{"formula": "Mn₂CoGa", "sg": "F-43m, #216", "case": "+2.4% (001) biaxial strain", "xc": "mBEEF", "net magnetization [μ_B/atom]": 2.0, "lab value": "unstrained Mn2CoGa (F-43m): saturation moment per atom 0.505 μB (polycrystal, SQUID magnetometry at 5 K in 5 T)"}
{"formula": "ZrTiV2S8", "sg": "C2/m", "xc": "OFR2", "net magnetization [μ_B/atom]": 0.2}
{"formula": "CoNi₂Pt₃Cu₆", "sg": "C2/m, #12", "xc": "hybrid DFT (HSE06)", "net magnetization [μ_B/atom]": 0.3}
{"formula": "MnRh₂Al₃", "sg": "P4/mmm, #123", "case": "+1% (110) biaxial strain", "xc": "r2SCAN+SOC", "net magnetization [μ_B/atom]": 0.4}
{"formula": "ErHBr₂", "sg": "P6₃/mmc, #194", "xc": "LDA (VWN)", "net magnetization [μ_B/atom]": 0.7}
{"formula": "AgCoP", "sg": "F-43m", "xc": "rev-vdW-DF2", "net magnetization [μ_B/atom]": 0.2}
{"formula": "MnSiO3", "sg": "Pmma", "case": "on the lattice of CuSiO3", "xc": "TASK", "net magnetization [μ_B/atom]": 1.0}
{"formula": "MnCu₂SnTe₃Se", "sg": "Cm, #8", "xc": "hybrid DFT (HSE06)", "net magnetization [μ_B/atom]": 0.6}
{"formula": "ScZrRuCo", "sg": "F-43m, #216", "case": "at the lattice parameters of ScZrRuIr", "xc": "DFT (r2SCAN)", "net magnetization [μ_B/atom]": 0.1}
{"formula": "TiAu₂", "sg": "I4/mmm, #139", "case": "+2.4% biaxial (100) strain at constant perpendicular cell length", "xc": "AM05", "net magnetization [μ_B/atom]": 0.1}
{"formula": "L21 NbCo₂Al", "case": "+1.6% (001) biaxial strain", "xc": "BEEF-vdW", "net magnetization [μ_B/atom]": 0.5, "lab value": "unstrained NbCo2Al (Fm-3m): saturation moment per atom 0.338 μB (at 4.2 or 5 K)"}
{"formula": "Fe₅Al₃", "sg": "Im-3m, #229", "xc": "hybrid DFT (HSE06)", "net magnetization [μ_B/atom]": 1.7}
{"formula": "Sc₄RhIn", "sg": "P4/mmm, #123", "xc": "r2SCAN+D3(BJ)", "net magnetization [μ_B/atom]": 0.4}
{"formula": "Cd₂Fe₃Si", "sg": "R-3m, #166", "xc": "rVV10+SOC", "net magnetization [μ_B/atom]": 1.0}
{"formula": "CrNb₂CN₂", "sg": "Immm, #71", "case": "+3% (010) biaxial strain", "xc": "rev-vdW-DF2", "net magnetization [μ_B/atom]": 0.0}
{"formula": "EuLiSF", "sg": "P4/nmm", "xc": "HSE12s", "net magnetization [μ_B/atom]": 1.8}